Calculated properties

At the PET-OMat-S (machine-learned potential) level, hexagonal GaRuV (P6<sub>3</sub>/mmc, no. 194) shows a volume of 13.9 Å³/atom. According to r²SCAN, cubic AlAgCoTa (F-43m, no. 216) has a volume of 14.8 Å³/atom. At the BLYP level, trigonal HfLaSbO<sub>6</sub> (P312, no. 149) (biaxial ε<sub>∥</sub> = +1%, (11-20) plane) shows a volume of 15.7 Å³/atom. According to LDA, monoclinic GaBr<sub>2</sub> (gallium dibromide) (C2/m, no. 12) (at 3 GPa) has a volume of 26.2 Å³/atom. According to r²SCAN, trigonal Zn<sub>5</sub>CdSe<sub>2</sub>Te<sub>4</sub> (P3m1, no. 156) has a volume of 27.6 Å³/atom. According to r²SCAN, TaBi2 (Pnma) has a volume of 24.8 Å³/atom. At the vdW-DF2 level, HfNi5As (P4/mmm) shows a volume of 14.5 Å³/atom. According to SevenNet-0 (machine-learned potential), monoclinic Ga<sub>6</sub>PAs<sub>5</sub> (C2, no. 5) (uniaxial strain ∥ [100]: +3%) has a volume of 23.5 Å³/atom. At the PBEsol level, orthorhombic Ni<sub>6</sub>TiHf<sub>4</sub>Mg (Imm2, no. 44) (biaxial ε<sub>∥</sub> = +0.5%, (001) plane) shows a volume of 15.0 Å³/atom. According to MACE-MPA-0 (machine-learned potential), Pb7Bi3O2 (I4/mmm) has a volume of 28.5 Å³/atom. At the PET-OMat-S (machine-learned potential) level, MgCo6As4 (P-6m2) shows a volume of 13.0 Å³/atom. At the HSE06 level, tetragonal AlInAuCuTe<sub>4</sub> (I-4, no. 82) (biaxial ε<sub>∥</sub> = -0.8%, (110) plane) shows a volume of 30.0 Å³/atom. According to PET-OMAD-S+D3(BJ) (machine-learned potential), triclinic SnLi<sub>2</sub>I<sub>4</sub> (P-1, no. 2) (P-1-ordered) has a volume of 29.6 Å³/atom. According to r²SCAN, cubic Cu<sub>6</sub>GeO<sub>8</sub> (Fm-3m, no. 225) (at 6 GPa) has a volume of 11.8 Å³/atom. At the PBEsol level, Hg₄SSeTe₂ (#5) shows a volume of 30.7 Å³/atom. At the PBEsol level, monoclinic NbRuCa<sub>2</sub>O<sub>6</sub> (C2/m, no. 12) shows a volume of 11.7 Å³/atom. According to EAM (force field), CoNi4Ag3 (P4mm) has a volume of 13.6 Å³/atom. At the MACE-MPA-0+D3(BJ) (machine-learned potential) level, monoclinic TaPb<sub>2</sub>ScO<sub>6</sub> (P2<sub>1</sub>/c, no. 14) shows a volume of 13.5 Å³/atom. At the EAM (force field) level, orthorhombic AgCu (Pmma, no. 51) shows a volume of 14.9 Å³/atom. According to rVV10, Hf6CoSe2 (P-62m) (+0.8% uniaxial strain along [1-100]) has a volume of 19.3 Å³/atom. According to PBEsol, rhombohedral PdSrAs<sub>2</sub>O<sub>6</sub> (R3m, no. 160) has a volume of 16.5 Å³/atom. According to LDA, orthorhombic B<sub>3</sub>AlSb<sub>4</sub> (Amm2, no. 38) has a volume of 20.1 Å³/atom. At the HSE06 level, trigonal Nb<sub>2</sub>Mg<sub>4</sub>O<sub>9</sub> (P321, no. 150) (ordering with P321 symmetry, 50% of pairs unlike) shows a volume of 11.1 Å³/atom. Measurements on Nb2Mg4O9 (P-3c1) find a volume of 10.79 Å³/atom (diffraction). According to MACE-MPA-0 (machine-learned potential), tetragonal GaMn<sub>2</sub>Ti (P4/mmm, no. 123) has a volume of 13.4 Å³/atom. At the HSE06 level, monoclinic Co<sub>2</sub>Nb<sub>3</sub>TaSi<sub>4</sub> (C2, no. 5) shows a volume of 13.8 Å³/atom. At the HSE06 level, tetragonal GaRu<sub>2</sub>Sc<sub>3</sub> (P4/mmm, no. 123) (biaxial ε<sub>∥</sub> = +2%, (001) plane) shows a volume of 17.5 Å³/atom. According to PET-OMat-S (machine-learned potential), trigonal Al<sub>3</sub>Ni<sub>2</sub>Ru<sub>4</sub>Ti<sub>3</sub> (P-3m1, no. 164) (ordering with P-3m1 symmetry, 67% of pairs unlike) has a volume of 13.6 Å³/atom. At the r²SCAN level, monoclinic CdSnAs<sub>2</sub> (cadmium tin arsenide) (Cm, no. 8) shows a volume of 28.7 Å³/atom. According to PET-OMat-S (machine-learned potential), orthorhombic SnAl<sub>2</sub>GaRhSc<sub>3</sub>Ge (Ima2, no. 46) has a volume of 18.7 Å³/atom. At the PET-OMat-S (machine-learned potential) level, tetragonal GaRh<sub>3</sub> (I4/mmm, no. 139) shows a volume of 14.1 Å³/atom. According to r²SCAN, Y4GeBiSe2 (Imma) has a volume of 26.4 Å³/atom. According to MACE-MPA-0 (machine-learned potential), tetragonal MoZr<sub>4</sub>HfSi<sub>4</sub> (P4/m, no. 83) has a volume of 17.7 Å³/atom.